In5Ga2As7 (R3m, No. 160) by PBE0 -> calculated widest band gap in the vicinity of the Fermi level 0.934 eV, calculated electronic gap between occupied and empty levels 0.934 eV
Pb8Hf4Ti4SeO23 (P1, No. 1) by DD-r2SCANH -> calculated widest band gap in the vicinity of the Fermi level 4.285 eV, calculated electronic gap between occupied and empty levels 4.285 eV
hexagonal gadolinium oxide, gadolinium-site strontium (Sr_Gd), 1-in-12 replacement by B1WC -> calculated widest band gap in the vicinity of the Fermi level 4.688 eV, M_tot per cell 76 Bohr magnetons, highest spin moment of any atom 6.829 Bohr magnetons [measured: undoped Gd2O3 (cubic, Ia-3): band gap 5.4 eV]
reidite (zirconium silicate) (I41/a, No. 88), oxygen-site bromine (Br_O), 1-in-16 replacement by r2SCANh -> calculated widest band gap in the vicinity of the Fermi level 3.744 eV, calculated electronic gap between occupied and empty levels 0.855 eV, M_tot per cell 1 Bohr magnetons, highest spin moment of any atom 0.519 Bohr magnetons [measured: undoped ZrSiO4 (body-centred tetragonal, I41/amd): band gap 6.5 eV (approximate)]
InGaSSe, gallium-site lead (Pb_Ga) in a sheet, 1-in-9 replacement by HSE03 -> calculated widest band gap in the vicinity of the Fermi level 0.630 eV, calculated electronic gap between occupied and empty levels 0.436 eV, M_tot per cell 1 Bohr magnetons, highest spin moment of any atom 0.129 Bohr magnetons
HgZn4Se2Te3 (Cm, No. 8) by HISS -> calculated widest band gap in the vicinity of the Fermi level 0.909 eV, calculated electronic gap between occupied and empty levels 0.909 eV
InN (indium nitride), indium-site manganese (Mn_In), 1-in-18 replacement by TPSSh (remark: doubtful: the moment doesn't fit the electron count, so bands are partly filled on this k-mesh) -> calculated widest band gap in the vicinity of the Fermi level 0.339 eV, calculated electronic gap between occupied and empty levels 0.000 eV, M_tot per cell 3.75 Bohr magnetons, highest spin moment of any atom 3.621 Bohr magnetons [measured: undoped InN (P63mc): band gap 0.7 eV (approximate)]
Sr2CN2F2 (P-3m1, No. 164) by rSCAN -> calculated widest band gap in the vicinity of the Fermi level 4.026 eV, calculated electronic gap between occupied and empty levels 4.026 eV
La2SnO5 (Pbam, No. 55), oxygen-site sulfur (S_O) (next to 4 La), 1-in-20 replacement by r2SCAN+rVV10 -> calculated widest band gap in the vicinity of the Fermi level 2.081 eV, calculated electronic gap between occupied and empty levels 2.081 eV
Cd4ZnS4Te (Imm2, No. 44), neutral sulfur vacancy defect (Vac_S) (site 4 of 4), simulation box of 30 atoms by r2SCAN+rVV10 -> calculated widest band gap in the vicinity of the Fermi level 0.748 eV, calculated electronic gap between occupied and empty levels 0.748 eV
tetragonal lead(II) oxide, lead-site zirconium (Zr_Pb), 1-in-16 replacement by HSE06 -> calculated widest band gap in the vicinity of the Fermi level 1.841 eV, calculated electronic gap between occupied and empty levels 0.000 eV [measured: undoped PbO (tetragonal alpha-PbO, P4/nmm): band gap 1.9 eV (optical measurement)]
orthorhombic barium disilicide, silicon-site zinc (Zn_Si) (site 1 of 3), 1-in-32 replacement by r2SCANh -> calculated widest band gap in the vicinity of the Fermi level 1.202 eV, calculated electronic gap between occupied and empty levels 1.202 eV [measured: undoped BaSi2 (Pnma): band gap 1.24 eV (diffuse reflectance)]
AlN (R3m), C substituting for N (site 2 of 5), 1 in 35 by r2SCAN -> calculated widest band gap in the vicinity of the Fermi level 3.136 eV, calculated electronic gap between occupied and empty levels 0.811 eV [measured: undoped AlN (phase not stated): band gap 6.3 eV (5 K)]
hexagonal cadmium sulfide, cadmium-site germanium (Ge_Cd), 1-in-18 replacement by optB88-vdW -> calculated widest band gap in the vicinity of the Fermi level 0.687 eV, calculated electronic gap between occupied and empty levels 0.687 eV [measured: undoped CdS (P63mc): band gap 2.4 eV (bulk)]
Sn2GeSi3N8 (R3m, No. 160) by HSE06 -> calculated widest band gap in the vicinity of the Fermi level 2.969 eV, calculated electronic gap between occupied and empty levels 2.969 eV
NaBi2TaO6 (R3, No. 146), neutral oxygen vacancy defect (Vac_O) (2-fold site), simulation box of 40 atoms by OFR2 -> calculated widest band gap in the vicinity of the Fermi level 1.353 eV, calculated electronic gap between occupied and empty levels 1.353 eV